DFT results

AlAsGaIn$_2$N$_3$ [Pm] by MACE-MPA-0 (machine-learned potential) => mixing enthalpy with respect to Pm In$_2$GaAlN$_4$ and Pm In$_2$GaAlAs$_4$ 83.08 meV/atom
SSe$_3$W$_2$ [P$\bar{6}$m2], neutral selenium on the sulfur site, 36-atom cell, from the pure elements by PBE+D3(BJ) => formation energy 0.54 eV
CsI [Fm$\bar{3}$m] by r²SCAN => atomic volume 59.3 Å^3/atom [experimental value: CsI (Pm-3m): volume = 47.62 Å³/atom (diffraction)]
cuprite Cu$_2$O by HSE => calculated E$_{gap}$ 2.12 eV [experimental value: band gap = 2.2 eV (0 K)]
1T-PtSSe, isolated sheet, 5 layers by r2SCAN+rVV10 => calculated E$_{gap}$ 0.00 eV
Cd$_2$MgS$_3$ [I$\bar{4}$m2], sulfur-site arsenic (next to 4 Cd), 1 in 15 by PBEsol0 (remark: doubtful) => calculated maximum bandgap in the neighbourhood of the Fermi energy 1.415 eV
Cu$_2$Pd$_5$ [C2/m], (100) surface, 5.5 Å film by DFT-LDA => specific surface energy 2.28 J/m²
MoWS3Se [P3m1], neutral Se-on-Mo antisite (next to 6 S), 36-atom cell by r2SCAN+D3(BJ) => net spin magnetic moment per cell 0.076 μB, largest local magnetic moment (spin contribution) 0.033 μB
AlInO$_3$ [R$\bar{3}$] by r²SCAN => unit cell dimension a 5.098 Å, c-axis lattice parameter 14.03 Å
Pt2Ni6GeSi3 [Pm], Al substituting for Si (site 1 of 3), 1 in 6 by GGA-PBEsol => electronic density of states near the Fermi level (within about 0.4 eV) 0.383 states/eV per atom
Al3NO3 [R-3m], neutral N interstitial, 28-atom cell by HSE => calculated maximum bandgap in the neighbourhood of the Fermi energy 2.896 eV, calculated highest occupied to lowest unoccupied eigenvalue gap 2.896 eV, net spin magnetic moment per cell 1 μB, largest local magnetic moment (spin contribution) 0.488 μB
CaF2-type CoSi$_2$, (111) surface, 9.2 Å film by AM05 => electronic density of states near the Fermi level (within about 0.2 eV) 0.670 states/eV per atom
Ge$_2$SiSn [P6$_3$mc], (10$\bar{1}$0) surface, 10.7 Å film, hydrogen-capped by GGA-PBE => calculated lowest direct band-gap energy E$_{dir}$ 0.452 eV
AlN$_3$Sc$_2$ [Immm], (001) surface, 9.2 Å film by GGA-PBE => conduction band minimum below the vacuum level 2.40 eV
Sc2GaN3 [I4/mmm] by r²SCAN (remark: doubtful: it includes the strain energy of another functional's geometry) => formation energy -1.47 eV per atom
AsCuSiZr [P4/nmm], (100) surface, 3.6 Å film by r²SCAN => work function Φ 4.75 eV